CsRbC2 (Pnma), neutral Cs monovacancy (V_{Cs}), 32 atoms per supercell, pure elements as reference
functional: DFT (PBEsol)
E_f: 2.70 eV

SrIn2SnO6 (R3), Sb substituting for Sn, 1 in 4
functional: PBEsol+D3(BJ)
remark: doubtful: it includes the strain energy of another functional's geometry
ΔE_sub: 1.18 eV

(010) Pd4AuIn surface (C2/m), 7.8 Å thick layer
functional: DFT (PBEsol)
electron work function: 4.96 eV

NbWS3Te (Pm), neutral W monovacancy (V_{W}), 36 atoms per supercell, pure elements as reference
functional: PET-OMat-S (machine-learned potential)
remark: doubtful: it includes the strain energy of another functional's geometry
E_f: 4.21 eV

Cr3Al (Pm-3n), Pb-on-Al substitution (Pb_{Al}), 1 of 8 replaced
functional: r2SCAN meta-GGA
lattice parameter a: 4.599 Å
average distance from the dopant site to its 12 nearest neighbors: 2.664 Å
lattice volume change on a per-atom basis: 2.428 %

Mg3Cd4S6Se (Cm), neutral Cd monovacancy (V_{Cd}) (site 4 of 4), supercell of 28 atoms
functional: DD-r²SCANH
remark: doubtful: the run may have ended in a false, metastable or unconverged electronic or spin state
calculated largest E_g near the Fermi energy: 1.778 eV
calculated energy gap between occupied and unoccupied states: 0.000 eV
maximum atom-resolved spin moment: 0.366 Bohr magnetons

Hf3Rh2NiGa3 (P31m), neutral Rh monovacancy (V_{Rh}), 27 atoms per supercell, pure elements as reference
functional: vdW-DF3-opt1
remark: doubtful: it includes the strain energy of another functional's geometry
E_f: 2.76 eV

Y2Pt3AlGe4 (P-4m2), In-on-Ge substitution (In_{Ge}) (site 3 of 3), 1 of 16 replaced
functional: r2SCAN meta-GGA
lattice parameter a: 4.096 Å
lattice constant c: 11.07 Å
average distance from the dopant site to its 5 nearest neighbors: 2.709 Å
lattice volume change on a per-atom basis: 1.554 %

Pd8InGa2 (Immm)
functional: r²SCAN+rVV10
D(E) averaged from about 0.4 eV below to about 0.4 eV above E_F: 0.372 states/eV per atom

SrYPb6 (Fm-3m), neutral Sr-on-Pb antisite (Sr_{Pb}), 32 atoms per supercell, pure elements as reference
functional: HSE06 hybrid DFT
remark: doubtful: it includes the strain energy of another functional's geometry
E_f: -0.24 eV

ZrPd2Cu (Pmmn)
functional: MACE-MPA-0 (machine-learned potential)
volume: 16.0 Å3/atom

W5Al2C3 (R-3m), Re substituting for W (site 3 of 3), 1 in 20
functional: HSE06 hybrid DFT
remark: doubtful: the cells may differ in a second way, such as a distortion that only some of them made, so their differences needn't come from the stated change
ΔE_sub: -0.19 eV

V4WRu, (110) film, about 8 Å thick
functional: r2SCAN meta-GGA
electron work function: 4.79 eV

(100) silver(II) fluoride surface (I4/mcm), 8.3 Å thick layer
functional: r²SCAN+rVV10
calculated band gap E_g: 0.31 eV
experiment: bulk AgF2 (alpha-AgF2, Pbca): band gap 2.2 eV (ceramic, spectroscopic ellipsometry)

Zr4C2O (P-1), N-on-C substitution (N_{C}), 1 of 10 replaced
functional: r²SCAN+SOC
D(E) averaged from about 0.4 eV below to about 0.4 eV above E_F: 0.336 states/eV per atom

(0001) TaMo6 surface (R-3m), 12.7 Å thick layer
functional: r2SCAN meta-GGA
specific surface energy: 3.43 J/m^2

KRhS2 (C2/m)
functional: HSE06 hybrid DFT
calculated band gap E_g: 2.28 eV

Hf4NbC4N (R-3m), Ta-on-Hf substitution (Ta_{Hf}) (next to 6 C), 1 of 16 replaced
functional: r2SCAN meta-GGA
D(E) averaged from about 0.4 eV below to about 0.4 eV above E_F: 0.225 states/eV per atom

Y2HfIr3 (P4/mmm), neutral Hf-on-Y antisite (Hf_{Y}), supercell of 24 atoms
functional: r2SCAN meta-GGA
D(E) averaged from about 0.4 eV below to about 0.4 eV above E_F: 0.522 states/eV per atom

Ta2NbWC2 (P3m1)
functional: r2SCAN meta-GGA
volume: 13.5 Å3/atom

(001) silver ferrite surface (C2/c), 7.4 Å thick layer
functional: HSE06 hybrid DFT
remark: doubtful: it includes the strain energy of another functional's geometry
specific surface energy: 0.05 J/m^2

VNi2Te3 (P21/m), neutral vanadium self-interstitial, supercell of 24 atoms
functional: rVV10
displacement d_max of the most displaced host atom: 0.123 Å

(11-20) radium oxide surface (P63/mmc), 15.5 Å thick layer
functional: r²SCAN+SOC
remark: doubtful: it includes the strain energy of another functional's geometry
specific surface energy: 0.58 J/m^2

Ca2MoN3 (P-1)
functional: MACE-MPA-0+D3(BJ) (machine-learned potential)
formation energy from the elements: -1.02 eV atom⁻¹